Simulation summary

According to PET-OMat-S (machine-learned potential), ZnSiCl6(10-10) [No. 148] (5.3 Å film) (remark: doubtful: the cells may differ in a second way, such as a distortion that only some of them made, so their differences needn't come from the stated change) has an E_surf of -0.37 J m-2. According to DFT-PBEsol, V_Si (q = 0) (site 1 of 7) in ordered Sn0.3Si0.7 [No. 8] (30-atom cell) (remark: doubtful) has a total spin magnetic moment of the cell of 0.235 μ_B and a maximum site-projected spin moment of 0.030 μ_B. At the DFT (LDA) level, ordered Sc0.6In0.4N(100) [No. 12] (18.4 Å film) shows a work function of 5.41 eV. According to DFT-PBEsol, the indium gallium aluminum nitride In3GaAl2N6 [No. 156] has a calculated largest eigenvalue gap in the neighborhood of the Fermi level of 0.446 eV and a calculated energy separation between the highest filled and lowest empty states of 0.446 eV. At the DFT-PBEsol level, keatite (SiO2) shows a volume per atom of 14.6 Å³/atom. Measurements on it find a volume of 13.22 Å³/atom (293 K, diffraction). At the WC level, chalcopyrite CuTlSe2(110) (8.3 Å film) shows an electron affinity χ of 4.84 eV. According to vdW-DF-C09, hexagonal close-packed Zn has a calculated E_g of 0.00 eV. In the lab, it shows a band gap of 0 eV (a metal, no gap). According to MACE-MPA-0 (machine-learned potential), the cobalt platinum silicide CoPtSi2 [No. 31] has a bulk modulus of 192 GPa. At the DFT-PBE level, intermetallic TiNbAl6(010) [No. 12] (7.7 Å film) shows a work function of 4.35 eV. According to r2SCAN+rVV10, a neutral Pd-on-Se antisite in PdSe2 [Pbca] (24-atom cell) has a N(E) within ~0.4 eV of E_F of 0.566 states/eV per atom. At the rev-vdW-DF2 level, the (10-10) surface of aluminum indium oxide AlInO3 [No. 194] (8.5 Å film) (remark: doubtful: it includes the strain energy of another functional's geometry) shows an E_surf of 1.14 J m-2. At the rev-vdW-DF2 level, Al_Zr in tantalum zirconium selenide TaZrSe4 [No. 15] (16.7% Al) shows a N(E) within ~0.4 eV of E_F of 0.373 states/eV per atom. At the DFT-PBE level, the (100) surface of Si3GeSn2 [Imm2] (8.2 Å film, hydrogen-capped) shows a surface energy γ relative to the bulk crystal and gas-phase H2 of 0.198 J m-2. According to optB88-vdW, an atomically thin sheet of tantalum tungsten sulfide TaWS4 [No. 51] (2 layers) has a work function of 6.07 eV. According to PBE+D3(BJ), Se_Bi (q = 0) (site 6 of 6) in Bi3Te2Se [No. 156] (36-atom cell) has an average outward relaxation of the first-neighbor shell around the defect of -0.031 angstrom and a maximum host-atom displacement Δr_max of 0.056 angstrom. According to PET-OMAD-S+D3(BJ) (machine-learned potential), a neutral Sn vacancy in SrSnS3 [Pnma] (40-atom cell, from the pure elements) has an E_f of 4.03 eV. At the DFT-PBE level, the (110) surface of B2 CoFe [Pm-3m] (4.0 Å film) shows an E_surf of 2.26 J m-2. At the DFT-PBE level, a film, in (0001) orientation, of Cu (about 15 Å thick) shows a work function of 4.75 eV. At the PW91 level, V_Co (q = 0) (6-fold site) in cobalt oxide Co3O4 [No. 141] (28-atom cell, Co-rich) (remark: doubtful: it includes the strain energy of another functional's geometry) shows an E_f of -0.92 eV. At the PET-OMat-S (machine-learned potential) level, Tl3AsSeS2 [Cm] shows a Hill-averaged shear modulus G_H of 5.20 GPa, an isotropic Young's modulus in the Voigt–Reuss–Hill (VRH) scheme of 13.61 GPa, a highest Gamma-point phonon wavenumber of the calculated cell of 338.0 cm-1, a Hill-averaged Poisson ratio of 0.309, a longitudinal wave velocity of the polycrystalline aggregate of 1.690 km s⁻¹ and a speed of sound (shear waves, polycrystal) of 0.889 km s⁻¹. At the DFT (LDA) level, a sheet of 2H-MoTe2 [P63/mmc] (2 layers) shows a cleavage energy of 0.25 J m-2. At the DFT (r2SCAN) level, ordered Sn0.5Ge0.5(100) [No. 53] (6.4 Å film, hydrogen-capped) shows an ionization potential of 4.75 eV. At the DFT (LDA) level, N_O (4-fold site) in lanthanum oxide La2O3 [No. 12] (under -2.4% of biaxial strain in the (10-10) plane, 1 in 24) shows a ΔE_sub of 5.84 eV. According to DFT (LDA), tetragonal Fe2As [P4/nmm] has a N(E) within ~0.2 eV of E_F of 0.970 states/eV per atom, a spin polarization P close to the Fermi level of -72.80 % and a maximum site-projected spin moment of 2.450 μ_B. Measurements on Fe2As (P4/nmm) find an ordered moment of 1.28 μB (Cu2Sb type, for Fe, M(I) site). According to DFT-PBE, an atomically thin sheet of Si4H (with Cl for the outermost H) has a mean nearest-neighbor separation of 2.249 angstrom, a z_max − z_min of the atomic positions of 14.37 angstrom and a substituent–host NN distance in the slab of 2.076 angstrom. According to LDA (VWN), alpha-Ta(001) (8.2 Å film) (remark: doubtful: it includes the strain energy of another functional's geometry) has an E_surf of 2.85 J m-2. When Ta (bcc, Im-3m) is measured, the mean surface energy is 2.8 J/m². According to DFT-PBEsol, V_Ge (q = 0) in ordered Ge0.1Si0.9 [No. 160] (40-atom cell) (remark: doubtful) has a total spin magnetic moment of the cell of 0.172 μ_B and a maximum site-projected spin moment of 0.012 μ_B. According to DFT (r2SCAN), a sheet of CrAsS4 (remark: not the ground state) has a maximum site-projected spin moment of 2.978 μ_B. At the PBE+D3(BJ) level, the (10-11) surface of tin arsenide Sn4As3 [No. 166] (3.5 Å film) shows a work function of 4.29 eV. According to DFT-PBEsol, a film, in (110) orientation, of titanium nitride TiN (about 9 Å thick) has a N(E) within ~0.2 eV of E_F of 0.400 states/eV per atom. According to vdW-DF, Cd6Te5Se [Cm] has a volume per atom of 37.8 Å³/atom. According to DFT-PBE, the (100) surface of W3GeSi5 [Fmm2] (4.6 Å film) (remark: doubtful: it includes the strain energy of another functional's geometry) has an E_surf of 2.09 J m-2.